Computed values

Formula	Space group	System	Theory	Remark	Result	lab value
Sc$_2$PdSi$_2$	P4/mbm	-	r2SCAN	-	density 4.96 g/cm³; energy above competing phases 18 meV/atom; cohesive energy 5.25 eV/atom; states at Fermi level 0.50 per eV per atom	-
LiMgFeV$_2$O$_8$	Cm	element: Li	r2SCAN+U	-	mean binding energy of the Li 4.85 eV per atom; mean voltage for removing all the Li 4.85 V; swelling with the Li, against the emptied crystal 4.0 %; energy above rivals with all the Li removed 85 meV per atom; mean voltage of taking out all its Li 4.85 V	-
RbAu$_3$Se$_2$	P6$_3$/mmc	-	HSEsol	-	computed least direct gap 1.65 eV; density 6.65 g/cm³; energy above competing phases 48 meV/atom	-
CrMn	Fd-3m	-	r2SCAN	-	largest atomic moment 3.64 μB; magnetisation 0.00 T; size of the spin polarisation at Fermi level 0.0 %	-
Y3Ni11B4	P6/mmm	-	r2SCAN	-	energy of formation -0.47 eV per atom	-
CaLa$_6$Zr$_6$F$_{44}$	R3	-	PBE0	-	computed band gap 9.40 eV	-
LiMnF$_4$	P2/c	-	r2SCAN	-	computed band gap 1.81 eV	-
Fe$_2$AlGe	Fm$\bar{3}$m	-	r2SCAN	-	largest atomic moment 1.16 μB; magnetisation 0.00 T; size of the spin polarisation at Fermi level 0.0 %; lead of parallel spins over the best other order -14.8 meV per magnetic atom	-
cesium tetrafluoromanganate(II)	Pnma	-	r2SCAN+U	the magnetic order is undecided	net moment 0.00 μB per atom	-
Cs2Ac3SbTe4	R-3m	-	r2SCAN+rVV10	-	energy of formation -1.72 eV per atom	-
trimagnesium diantimonide	P$\bar{3}$m1	-	r2SCAN+rVV10	-	density 4.05 g/cm³; energy above competing phases 7 meV/atom; cohesive energy 2.69 eV/atom	density 4.088 g/cm³ (298 K)
CeNiGe3	Cmmm	-	r2SCAN	the magnetic order is undecided	largest atomic moment 0.87 μB; magnetisation 0.00 T; size of the spin polarisation at Fermi level 0.0 %; lead of parallel spins over the best other order -3 meV per magnetic atom	-
HB$_3$O$_4$	I2$_1$2$_1$2$_1$	-	r2SCAN	-	electronic permittivity by r2SCAN 1.61	-
CsLuCdTe3	Cmcm	-	HSEsol	-	computed band gap 2.11 eV	-
N$_5$S$_5$Cl	C2/c	-	r2SCAN+D4	-	density 2.19 g/cm³; energy above competing phases 514 meV/atom	-
Pb7Hg3S10	C2/m	-	r2SCAN+rVV10	-	computed band gap 0.80 eV	-
Hf$_2$N$_2$S	P$\bar{3}$m1	-	DD-RSH-CAM with spin-orbit coupling	-	computed excess of the least direct gap over the band gap by DD-RSH-CAM 1.23 eV	-
MnVO$_3$	R$\bar{3}$	-	r2SCAN	-	computed band gap 0.26 eV	-
KVF6	Fm-3m	-	PBE	-	volume 22.7 Å³ per atom	-
β-sodium tetrathiophosphate	-	-	r2SCAN+rVV10	-	computed band gap 2.61 eV	Na3PS4 (P-421c): band gap 4.05 eV (powder, UV-vis diffuse reflectance)
LuSeF	Pnma	-	r2SCAN	-	computed least direct gap 3.71 eV	-
Hf$_2$ZrS	R3m	-	r2SCAN	-	shear modulus 69 GPa; Young's modulus 175 GPa	-
Fe$_3$Ni$_3$Al$_2$Si$_{12}$	Imm2	-	r2SCAN	-	volume 12.8 Å³ per atom	-
Ni$_9$O$_{10}$	C2/m	-	PBE+U	-	density 6.03 g/cm³; states at Fermi level 0.25 per eV per atom	-